Simulation summary

HISS+SOC gives Ba2Au2Ag2Sn3Ge (C2) a computed band gap of 0.00 eV. PBEsol+D3(BJ) gives Ga4Pb (I4/m) a computed band gap of 0.00 eV. r2SCAN gives Mg3ZnS4 (P-43m) a computed band gap of 3.58 eV. r2SCAN predicts that Mg4Cu2SnGe (P-6m2) has a computed band gap of 0.00 eV. mBEEF gives In3Al4P3As4 (R3m, No. 160) a computed band gap of 1.40 eV. HSE06 predicts that Sn2PbSi (P-6m2, No. 187) (uniaxial strain ε = -2% along [0001]) has a computed band gap of 0.00 eV. HSE06 gives ZrAg2In (P4mm) a computed band gap of 0.00 eV. TPSS gives GaAl2As3 (P31m, No. 157) (fixed GaAl2P3 cell) a computed band gap of 1.41 eV. r2SCAN gives MoCrN (P4/nmm, No. 129) a computed band gap of 0.00 eV. r2SCANh+SOC gives ordered Zr0.5Ti0.5O2 (I-4m2, No. 119) a computed band gap of 3.46 eV. As measured, Zr0.5Ti0.5O2 (alloy, Pbcn) has a band gap of 3.65 eV (diffuse reflectance at room temperature). r2SCAN+SOC gives HfZrMoN2 (R3m) a computed band gap of 0.00 eV. r2SCAN gives FeP4 (C2221) a computed band gap of 1.10 eV. Experiment gives FeP4 (monoclinic, P21/c) a band gap of 0.32 eV (300 K, thermal gap, twice the resistivity activation energy, resistivity vs temperature). HISS+SOC predicts that Hf3CO2 (Immm, No. 71) ((001)-plane biaxial strain: -2%) has a computed band gap of 0.00 eV. M06-SX gives InGa3N3As (P3m1, No. 156) a computed band gap of 0.00 eV. HSE03 gives Si3Te4 (R-3m, No. 166) a computed band gap of 0.00 eV. B1WC gives ilmenite TiNiO3 (R-3, No. 148) (remark: not the ground state) a computed band gap of 3.39 eV.